We ran PBEsol on CrWN2 (Pmm2) (+1.6% biaxial strain in the (001) plane) and found that its volume per atom is 9.3 Å^3/atom.
We ran HSE06+D3(BJ) on C2H4Se2 (Pna21) and found that its volume per atom is 15.0 Å^3/atom.
We ran PET-OMat-S (machine-learned potential) on Sc2SbBi (R-3m) and found that its volume per atom is 26.6 Å^3/atom.
When beta-InSe (P63/mmc) (+1% biaxial strain in the (0001) plane) is calculated with rev-vdW-DF2, the volume per atom is 30.5 Å^3/atom.
When ordered Cd0.8Zn0.2Se (I-4) (under biaxial strain of -1.2% in the (001) plane) is calculated with SevenNet-l3i5+D3(BJ) (machine-learned potential), the volume per atom is 27.2 Å^3/atom.
We ran r2SCAN on LuRuZn4 (F-43m) and found that its volume per atom is 14.9 Å^3/atom.
We ran MACE-MPA-0 (machine-learned potential) on Cr3Se4 (R-3) and found that its volume per atom is 20.5 Å^3/atom.
When Pb3Zn4Te7 (Cm) is calculated with HSE06, the volume per atom is 35.6 Å^3/atom.
We ran PET-OMAD-S (machine-learned potential) on CsCuBr2 (P4/nmm) and found that its volume per atom is 30.0 Å^3/atom.
When Ag9Cu (Pmmm) is calculated with EAM (force field) (remark: doubtful: it relaxed to a cell whose proportions differ from the given one's by over 8%), the volume per atom is 16.7 Å^3/atom.
In the lab, Bi2Se2Te (R-3m) shows a volume of 29.43 Å³/atom (diffraction). We ran HSE06+D3(BJ) on Bi2Se2Te (Pm) and found that its volume per atom is 29.0 Å^3/atom.
When KLiCdS2 (C2/m) is calculated with r2SCAN, the volume per atom is 24.8 Å^3/atom.
We ran HSE06 on RuCu3Al6 (P3m1) and found that its volume per atom is 15.0 Å^3/atom.
We ran GFN1-xTB (tight binding) on Ti3TaSe8 (P-3m1) (remark: doubtful: it relaxed to a cell whose proportions differ from the given one's by over 8%) and found that its volume per atom is 19.0 Å^3/atom.
When fcc argon is calculated with rVV10, the volume per atom is 34.5 Å^3/atom.
We ran HSE06 on Sr2RuFeO6 (C2/m) (ε_[100] = -1%, uniaxial) and found that its volume per atom is 12.0 Å^3/atom.